{"compound": "Ba3SiO5", "space_group": "I4/mcm, No. 140", "system": "start: r²SCAN", "method": "G0W0@r²SCAN", "smallest direct energy gap from single-shot GW with r²SCAN orbitals and eigenvalues [eV]": 5.76, "r2SCAN-based G0W0 direct–fundamental gap difference [eV]": 0.03}
{"compound": "SiAs4Se8", "space_group": "P1, No. 1", "system": "start: r²SCAN", "method": "G0W0@r²SCAN", "smallest direct energy gap from single-shot GW with r²SCAN orbitals and eigenvalues [eV]": 1.72, "r2SCAN-based G0W0 direct–fundamental gap difference [eV]": 0.22}
{"compound": "Ge3Se2S", "space_group": "Pnma", "system": "start: r²SCAN", "method": "G0W0@r²SCAN", "smallest direct energy gap from single-shot GW with r²SCAN orbitals and eigenvalues [eV]": 1.70, "r2SCAN-based G0W0 direct–fundamental gap difference [eV]": 0.00}
{"compound": "MgSb4Se7", "space_group": "C2/m, No. 12", "system": "start: r²SCAN", "method": "G0W0@r²SCAN", "smallest direct energy gap from single-shot GW with r²SCAN orbitals and eigenvalues [eV]": 0.78, "r2SCAN-based G0W0 direct–fundamental gap difference [eV]": 0.00}
{"compound": "chalcopyrite CdSiAs2", "space_group": "I-42d, No. 122", "system": "start: r²SCAN", "method": "G0W0@r²SCAN", "smallest direct energy gap from single-shot GW with r²SCAN orbitals and eigenvalues [eV]": 1.49, "r2SCAN-based G0W0 direct–fundamental gap difference [eV]": 0.00, "observed": "band gap = 1.6 eV"}
{"compound": "monoclinic HfO2", "system": "start: r²SCAN", "method": "G0W0@r²SCAN", "smallest direct energy gap from single-shot GW with r²SCAN orbitals and eigenvalues [eV]": 6.28, "r2SCAN-based G0W0 direct–fundamental gap difference [eV]": 0.08, "observed": "smallest direct gap = 5.61 eV (monoclinic, powder, 300 K, diffuse reflectance)"}
{"compound": "NaCa4B3N6", "space_group": "Im-3m, No. 229", "system": "start: r²SCAN", "method": "G0W0@r²SCAN", "smallest direct energy gap from single-shot GW with r²SCAN orbitals and eigenvalues [eV]": 4.67, "r2SCAN-based G0W0 direct–fundamental gap difference [eV]": 0.69}
{"compound": "SrSnO2", "space_group": "Pmmn, No. 59", "system": "start: r²SCAN", "method": "G0W0@r²SCAN", "smallest direct energy gap from single-shot GW with r²SCAN orbitals and eigenvalues [eV]": 2.45, "r2SCAN-based G0W0 direct–fundamental gap difference [eV]": 0.08}
{"compound": "Mg3ZnTe4", "space_group": "P-43m", "system": "start: r²SCAN", "method": "G0W0@r²SCAN", "smallest direct energy gap from single-shot GW with r²SCAN orbitals and eigenvalues [eV]": 3.49, "r2SCAN-based G0W0 direct–fundamental gap difference [eV]": 0.00}
{"compound": "SrCaMgSi2O7", "space_group": "P21, No. 4", "system": "start: r²SCAN", "method": "G0W0@r²SCAN", "smallest direct energy gap from single-shot GW with r²SCAN orbitals and eigenvalues [eV]": 8.12, "r2SCAN-based G0W0 direct–fundamental gap difference [eV]": 0.40}
{"compound": "Sr2ZnP2", "space_group": "Cmc21, No. 36", "system": "start: r²SCAN", "method": "G0W0@r²SCAN", "smallest direct energy gap from single-shot GW with r²SCAN orbitals and eigenvalues [eV]": 1.77, "r2SCAN-based G0W0 direct–fundamental gap difference [eV]": 0.00}
{"compound": "CaO2", "space_group": "I4/mmm", "system": "start: r²SCAN", "method": "G0W0@r²SCAN", "smallest direct energy gap from single-shot GW with r²SCAN orbitals and eigenvalues [eV]": 6.57, "r2SCAN-based G0W0 direct–fundamental gap difference [eV]": 0.15}